First-principles data

At the HSE06@PBE level, Li2PCl5 (I4/m) shows a calculated electronic band gap of 0.97 eV. At the RPBE level, Nb3CO2 (P-3m1) (remark: doubtful: it includes the strain energy of another functional's geometry) shows a formation enthalpy of -1.06 eV per atom. At the DFT-r2SCAN level, Ag2CdGeSe4 (Aem2) (remark: doubtful: it includes the strain energy of another functional's geometry) shows an energy relative to the I-4 ordering of 6.439 meV atom⁻¹. According to DFT-PBE, HgZnS2 (P3m1) has a volumetric mass density of 5.852 g cm⁻³, an avg. NN distance rNN of 2.419 Å, a lattice constant a of 4.022 Å, a lattice constant c of 6.686 Å and an average nearest-neighbor distance at the 4-coordinate S site of 2.483 Å. According to DFT-PBE, LiNbO3-type MgSiO3 (remark: doubtful: it includes the strain energy of another functional's geometry) has a formation enthalpy of -2.60 eV per atom. Experiment gives MgSiO3 (orthoenstatite, Pbca) a formation enthalpy of -1546 kJ/mol (298 K). At the DFT (LDA) level, Mo2S2SeTe (P3m1) shows a formation enthalpy of -0.75 eV per atom. According to HSE06@PBE, Rb2TeCl6 (Fm-3m) has a calculated electronic band gap of 3.07 eV. Measurements on it find an optical gap of 2.38 eV (300 K, diffuse reflectance). According to DFT-PBEsol, CuSbOSe (R3m) (at p = 4 GPa) has a lattice constant a of 3.901 Å, a lattice constant c of 15.69 Å, a volumetric mass density of 6.753 g cm⁻³, an avg. NN distance rNN of 2.232 Å, a minimum first-shell coordination distance d_min of Sb of 2.253 Å and a longest Sb bond length in the first coordination shell of 2.253 Å. According to DFT-PBE, CdZnSc4O8 (F-43m) has an effective mass of electrons of 0.38 mₑ. At the DFT-PBEsol level, a 2D sheet of CdPSe3 (biaxially strained in plane by +1%) shows a VBM depth below vacuum of 5.64 eV. According to DFT (LDA), NbAl (Cmme) has an electronic DOS in a window of about ±0.2 eV centered on the Fermi energy of 0.529 states/eV per atom and an average vF of 4.731 10⁵ m/s. At the DFT-PBE level, Nd3Mn2Sn7 (Cmmm) shows an atomic volume of 25.5 Å^3/atom. At the DFT-PBE level, orthorhombic PbHfO3 (Pbam) (-1% uniaxial deformation along [010]) (remark: doubtful) shows a direction-averaged hole mass mh (harmonic mean) of 0.810 mₑ. According to HSEsol, CaZn3O4 (Pm) has a calculated electronic band gap of 2.79 eV. At the AM05 level, TaNb2P3 (I4/mmm) (at 8 GPa) shows an electronic DOS in a window of about ±0.2 eV centered on the Fermi energy of 0.698 states/eV per atom. At the DFT (LDA) level, WO2 (P63/mmc) shows an atomic volume of 11.2 Å^3/atom. In experiments on WO2 (P21/c), the volume is 11.09 Å³/atom (diffraction). At the DFT-PBEsol level, ZrMo3Fe3Si6 (Cmm2) (at p = 20 GPa) (remark: not the ground state) shows a total magnetic moment per atom of 0.42 μ_B/atom. At the PW91 level, AgNiPBr (R3m) (at p = 4.5 GPa) shows an atomic volume of 18.0 Å^3/atom. At the DFT-PBE level, Cs3La3Si2I4 (Cc) ((001) biaxial strain, ε = -0.5%) shows a calculated electronic band gap of 0.63 eV. At the DFT (LDA) level, a 2D sheet of ZrMo2O8 (biaxially strained in plane by +2%) shows a calculated minimum direct band gap of 3.169 eV. At the PET-MAD-S 1.6 (machine-learned potential) level, Hf3TiO8 (I-42m) (+1.2% uniaxial strain along [110]) shows an atomic volume of 10.9 Å^3/atom. At the GLLB-SC level, gamma-CuI (F-43m) shows a calculated electronic band gap of 2.54 eV. Experimentally, CuI (F-43m) has a band gap of 3.1 eV (γ, direct). At the DFT-r2SCAN level, Hg2O (Pn-3m) (remark: doubtful) shows an electronic DOS in a window of about ±0.2 eV centered on the Fermi energy of 0.239 states/eV per atom. According to DFT-PBEsol, Ni2Ge (P63/mmc) has an atomic volume of 11.4 Å^3/atom.